At the LAK level, HgMgSeTe (R3m) (remark: doubtful: it includes the strain energy of another functional's geometry) shows an energy of formation of -0.61 eV/atom. According to DFT-PBE, Sr2RuSnO6 (P4/mmm) has a volume of 13.2 Å³/atom. According to r2SCAN+rVV10, 1T-hafnium diselenide has a theoretical band gap of 0.55 eV. Experimentally, it has a band gap of 1.0 eV (295 K, scanning tunnelling spectroscopy). According to DFT (r2SCAN), alpha-PbO2-type tin dioxide has a theoretical smallest direct gap of 2.084 eV. In experiments on SnO2 (Pbcn), the band gap is 3.74 eV (film, optical transmission). According to PBE+D3(BJ), trigonal V2ZrSSe5 (P3m1) (keeping the ZrSn2SSe5 lattice) has a net moment of 0.26 μB/atom. According to DFT (r2SCAN), CeRu2Si2 (I4/mmm) (remark: without LO-TO splitting) has a top optical phonon of 393 cm-1. At the DFT-PBEsol level, triclinic SnGe2Te3 (P1) (P1 ordered phase, 56% dissimilar pairs) shows an energy of formation of -0.15 eV/atom. At the GFN1-xTB (tight binding) level, Ga3AlN4 (P3m1) (+1% biaxial strain in the (10-10) plane) shows an energy relative to the unstrained cell of 1.569 meV/atom and a mean in-plane stress, positive in tension of 1.911 GPa. At the revPBE+D3(BJ) level, rhombohedral AlGa2LuS6 (R3) shows a mean electron mass of 0.40 m_e. At the DFT (LDA) level, Y2Sc2AlN5 (R3m) (remark: doubtful: it includes the strain energy of another functional's geometry) shows an energy of formation of -2.18 eV/atom. According to DFT-PBEsol, orthorhombic CuPtCoTi (Pmmm) has a mean Fermi velocity of 3.511 10⁵ m/s. According to DFT-PBEsol, hexagonal tungsten phosphide (WP) (P-6m2) (+1.5% equibiaxial strain in (0001)) (remark: without LO-TO splitting) has a top optical phonon of 398 cm-1. According to rVV10, tetragonal CdCaPF (P4/nmm) has a volume of 18.8 Å³/atom. According to DFT (r2SCAN), L10 PdCo has a net moment of 1.22 μB/atom. In the lab, PdCo (phase not stated) shows a saturation moment per atom of 1.16 μB. According to DFT-PBEsol, orthorhombic MoNbN2 (Imm2) (+1.5% equibiaxial strain in (001)) has a theoretical band gap of 0.00 eV. At the DFT-PBEsol level, orthorhombic NiMoHf (Imma) (-1.5% equibiaxial strain in (001)) shows a longest distance from Mo to its first shell of neighbours of 2.576 Å and a strain normal to the (001) plane of 1.724 %. According to TPSS, NdVO3 (Pm-3m) has a net moment of 0.93 μB/atom. At the DFT (LDA) level, orthorhombic WTiO5 (Amm2) (+1.5% equibiaxial strain in (010)) shows a lattice constant a of 3.798 Å, a lattice constant b of 3.749 Å, a lattice constant c of 12.74 Å, a density of 5.706 g/cm³, a mean distance to the nearest neighbour of 1.885 Å and a shortest distance from O to its first shell of neighbours of 1.810 Å. According to MACE-MPA-0 (machine-learned potential), Fe2RhPtB4 (Pm) has a lowest optical phonon at the zone centre (negative if imaginary) of 78.74 cm⁻¹. According to PBE+D3(BJ), monoclinic AlGaSe3 (Cm) (remark: doubtful: it includes the strain energy of another functional's geometry) has an energy of formation of -0.62 eV/atom. At the MACE-MPA-0 (machine-learned potential) level, monoclinic VMnO4 (P21/c) (+0.8% equibiaxial strain in (010)) shows a volume of 10.8 Å³/atom. At the DFT-PBEsol level, hexagonal hafnium nitride (HfN) (P63/mmc) (+3.6% uniaxial deformation along [0001], cell otherwise fixed) shows a mean distance to the nearest neighbour of 2.277 Å, a shortest distance from Hf to its first shell of neighbours of 2.277 Å and a longest distance from Hf to its first shell of neighbours of 2.277 Å. At the AM05 level, CoNi3Cu8 (Pm-3m) shows a density of states within about 0.4 eV of the Fermi level of 0.927 states/eV per atom, a spin polarisation near the Fermi level of -26.04 % and a largest spin moment on one atom of 1.480 μB. According to DFT (LDA), tetragonal mercuric bromide (HgBr2) (P42/nmc) (-1% equibiaxial strain in (001)) has a volume of 30.7 Å³/atom. As measured, unstrained HgBr2 (Cmc21) has a volume of 32.73 Å³/atom (diffraction).